Simulation summary

Ga4Te2SeS (space group Pm), +2% [010] uniaxial strain by HSE06+D3 (remark: doubtful: the cells may differ in a second way, such as a distortion that only some of them made, so their differences needn't come from the stated change) → computed direct band gap 1.035 eV
C$_{26}$H$_{8}$Br$_{2}$F$_{14}$N$_{2}$O$_{4}$ (space group P-1) by rVV10 → formation enthalpy -0.7 eV/atom
YCu2Sc2Te2O4 (space group I4/mmm) by r2SCAN+D3(BJ) → mass per unit volume 5.814 g/cm^3, average nearest-neighbour interatomic distance 2.279 Å, length of lattice vector a 3.795 Å, c 24.80 Å, average Sc-site bond length (4 nearest neighbors) 2.045 Å
Co8Ni (space group I4/mmm) by DFT-PBEsol → bulk modulus B$_{0}$ 244 GPa
C$_{2}$CuKN$_{2}$ (space group R-3m) by hybrid DFT (HSE06) → computed direct band gap 4.699 eV, hole effective mass m$_{h}$* harmonically averaged over directions 4.685 m_0
C$_{2}$GaW$_{3}$ (space group P6$_{3}$/mmc), -2.4% (0001) biaxial strain by DFT (r2SCAN) → out-of-plane strain normal to (0001) 2.558 %
CrCu7 (space group Fm-3m) by MACE-MPA-0 (machine-learned potential) → formation enthalpy 0.1 eV/atom
Ba$_{2}$MgS$_{3}$ (space group P-3m1) by DFT-PBEsol → electron effective mass 0.43 m_0
C$_{3}$GeSi$_{3}$Sn (space group P3m1), uniaxially strained by -2% along [0001] by WC → electronic density of states near the Fermi level (within about 0.4 eV) 0.113 states/eV per atom
TiAl3-type Pt$_{3}$V by DFT-PBEsol → cell volume per atom 14 Å³/atom [measured: volume = 14.36 Å³/atom (diffraction)]
Co$_{4}$Ni$_{3}$Pd$_{2}$Pt (space group P4mm) by EAM (force field) → bulk modulus B$_{0}$ 184 GPa
Ta2MoWCo8 (space group P-4m2) by AM05 (remark: doubtful: it includes the strain energy of another functional's geometry) → formation enthalpy -0.1 eV/atom
Ca2RuAuO6 (space group R3) by MACE-MPA-0 (machine-learned potential) → cell volume per atom 13 Å³/atom
AlZn2SbO6 (space group R3) by TASK → hole effective mass m$_{h}$* harmonically averaged over directions 2.562 m_0
2H-NbS$_{2}$, +0.75% (0001) biaxial strain by GFN1-xTB (tight binding) (remark: doubtful: it relaxed to a cell whose proportions differ from the given one's by over 8%) → electronic density of states near the Fermi level (within about 0.2 eV) 1.429 states/eV per atom, strain-induced change in total energy 1.106 meV per atom, mean in-plane stress σ$_{∥}$ (positive = tensile) 1.072 GPa
CoFeSi (space group P3m1), +1% (11-20) biaxial strain by MGGAC → electronic density of states near the Fermi level (within about 0.2 eV) 0.272 states/eV per atom, spin polarization near the Fermi level 65.34 %, maximum local spin moment 2.930 μ_B